Simulation summary

SrPbHfTiO<sub>6</sub> (I-4), (100)-plane biaxial strain: -1% | PBEsol | V/N 12.6 Å³/atom
MnFe5Co (Cm), +0.5% biaxial strain in the (100) plane | SevenNet-l3i5 (machine-learned potential) | E(ε) − E(0) 0.629 meV per atom | average in-plane normal stress (+ tensile, − compressive) 1.747 GPa
Pb<sub>3</sub>Ge<sub>2</sub>Se<sub>5</sub> (R-3m) | PBEsol | V/N 25.5 Å³/atom
ordered Ba<sub>0.5</sub>Ca<sub>0.5</sub>CuSi (Pmm2) | PBEsol | crystal density 4.491 g cm⁻³ | avg. NN distance r<sub>NN</sub> 2.630 angstrom | lattice parameter a 4.041 angstrom | b 4.633 angstrom | lattice parameter c 7.123 angstrom | avg. NN distance at the Cu site (3 neighbors) 2.354 angstrom
IrCu (P-1) | PET-OMAD-S (machine-learned potential) | frequency of the lowest Γ-point optical mode (negative values denote imaginary frequencies) 31.24 1/cm
Ta<sub>2</sub>VMn (P2/m) | PBE | minimum first-shell coordination distance d<sub>min</sub> of Mn 2.615 angstrom | d<sub>max</sub> from Mn to its first coordination shell 3.181 angstrom
Zn2SSe (P-4m2), -0.8% biaxial strain in the (001) plane | PBEsol | E(ε) − E(0) 0.794 meV per atom | average in-plane normal stress (+ tensile, − compressive) -0.694 GPa
shandite-type Ni<sub>3</sub>In<sub>2</sub>S<sub>2</sub>, uniaxial strain ε = -1.5% along [0001] | PBE | V/N 16.5 Å³/atom
ordered Ga<sub>0.5</sub>Al<sub>0.5</sub>P (P3m1), uniaxial strain ε = +0.75% along [11-20] | PET-OMat-S (machine-learned potential) | E(ε) − E(0) 0.451 meV per atom | tension-positive uniaxial stress 0.922 GPa
Ti<sub>3</sub>Mo<sub>3</sub>Al<sub>2</sub>C<sub>4</sub> (P-3m1), under 12 GPa | PBE (remark: doubtful: the average over energy may be far from the value at the Fermi level itself, and can even change the other way) | mean density of states in a window of roughly ±0.4 eV centred on E<sub>F</sub> 0.431 states/eV per atom
HgI (F-43m) | r2SCAN+D3(BJ) | crystal density 5.905 g cm⁻³ | avg. NN distance r<sub>NN</sub> 3.104 angstrom | lattice parameter a 7.169 angstrom | shortest distance between mercury and a neighbouring atom 3.104 angstrom; vs experimental value: HgI (I4/mmm): density = 7.75 g/cm³ (specific gravity)
HfW<sub>3</sub>S<sub>4</sub>O<sub>4</sub> (Cmmm) | PBE | lattice parameter a 6.986 angstrom | b 8.566 angstrom | lattice parameter c 6.108 angstrom | crystal density 8.379 g cm⁻³ | avg. NN distance r<sub>NN</sub> 2.169 angstrom | minimum first-shell coordination distance d<sub>min</sub> of S 2.390 angstrom
InLiO (P4/mmm), +3% biaxial strain in the (110) plane | PET-OMAD-S (machine-learned potential) (remark: without LO-TO splitting) | ω<sub>max</sub>(Γ) 401 1/cm
CrTiNbN<sub>3</sub> (P3m1), (0001)-plane biaxial strain: -2% | PBE | spin polarization near the Fermi level -2.76 % | largest single-site spin moment (m<sub>max</sub>) 2.342 μB | average in-plane normal stress (+ tensile, − compressive) -10.04 GPa
FeTi2P2Cl2 (Cm) | vdW-DF-cx+U (remark: doubtful: the average over energy may be far from the value at the Fermi level itself, and can even change the other way) | mean density of states in a window of roughly ±0.2 eV centred on E<sub>F</sub> 0.611 states/eV per atom
ordered HgSe<sub>0.5</sub>Te<sub>0.5</sub> (P3m1) | PET-OMat-S (machine-learned potential) | V/N 33.9 Å³/atom
cubic ScPb<sub>2</sub>TaO<sub>6</sub> | PBE | lattice parameter a 8.195 angstrom | crystal density 8.886 g cm⁻³ | avg. NN distance r<sub>NN</sub> 2.188 angstrom; vs experimental value: a = 8.136 Å (powder X-ray diffraction)
YGaN2 (Pmc21) | GW (G₀W₀@PBE) | calculated E<sub>g</sub> (direct) 1.914 eV
ordered Si<sub>0.5</sub>Ge<sub>0.5</sub> (P-6m2), uniaxial strain ε = -1% along [11-20] | Tersoff (force field) | E(ε) − E(0) 0.969 meV per atom | tension-positive uniaxial stress -1.451 GPa
Ba<sub>2</sub>LaNbO<sub>6</sub> (Fm-3m) | HSE06@PBE | calculated E<sub>g</sub> (direct) 4.972 eV
ordered In<sub>0.5</sub>Al<sub>0.5</sub>P<sub>0.25</sub>As<sub>0.75</sub> (Pm) | LDA | electron effective mass 0.07 m₀
cooperite (PtS) | PET-OMAD-S (machine-learned potential) | frequency of the lowest Γ-point optical mode (negative values denote imaginary frequencies) 105.8 1/cm
Tb<sub>2</sub>Cr<sub>2</sub>Fe<sub>9</sub>Rh<sub>6</sub> (R-3m) | PBE | lattice parameter a 8.541 angstrom | lattice parameter c 13.07 angstrom
ordered LiAlSi<sub>0.5</sub>Ge<sub>1.5</sub>O<sub>6</sub> (P1), uniaxial strain ε = +1.6% along [100] | PBE | E(ε) − E(0) 1.326 meV per atom | tension-positive uniaxial stress 2.608 GPa
NbZrSi<sub>4</sub> (F222), under 2.5 GPa | PBE | lattice parameter a 4.953 angstrom | b 8.487 angstrom | lattice parameter c 8.776 angstrom | crystal density 5.338 g cm⁻³ | avg. NN distance r<sub>NN</sub> 2.595 angstrom | avg. NN distance at the Zr site (14 neighbors) 2.916 angstrom
HfPtSe<sub>4</sub> (P2/m), (100)-plane biaxial strain: -3% | PBE+D3(BJ) | lattice parameter a 6.042 angstrom | b 3.631 angstrom | lattice parameter c 5.926 angstrom | crystal density 8.816 g cm⁻³ | avg. NN distance r<sub>NN</sub> 2.568 angstrom | minimum first-shell coordination distance d<sub>min</sub> of Hf 2.637 angstrom
trigonal Te, uniaxial strain ε = -0.8% along [1-100] | SevenNet-l3i5 (machine-learned potential) | E(ε) − E(0) 0.048 meV per atom | tension-positive uniaxial stress -0.056 GPa
Pt3IrAl4 (R3) | PET-OMat-S (machine-learned potential) | incompressibility 190 GPa
ordered Ge<sub>0.5</sub>Si<sub>0.5</sub>O<sub>2</sub> (C2), +3% (010) biaxial strain, out-of-plane dimension fixed | MACE-MPA-0 (machine-learned potential) | E(ε) − E(0) 8.383 meV per atom | average in-plane normal stress (+ tensile, − compressive) 2.746 GPa
PtAg<sub>3</sub>Sn<sub>4</sub> (P2/m) | PBEsol | mean density of states in a window of roughly ±0.2 eV centred on E<sub>F</sub> 0.364 states/eV per atom
Pb<sub>2</sub>Hg<sub>3</sub>S<sub>5</sub> (I-4m2), (001)-plane biaxial strain: -3% | PET-OMat-S (machine-learned potential) | E(ε) − E(0) 5.013 meV per atom | average in-plane normal stress (+ tensile, − compressive) -0.897 GPa
ZrW<sub>3</sub>Si<sub>4</sub> (Pmm2), [001]–[010] shear strain: +4.5% | PBEsol | avg. NN distance r<sub>NN</sub> 2.518 angstrom | minimum first-shell coordination distance d<sub>min</sub> of W 2.450 angstrom | d<sub>max</sub> from W to its first coordination shell 2.761 angstrom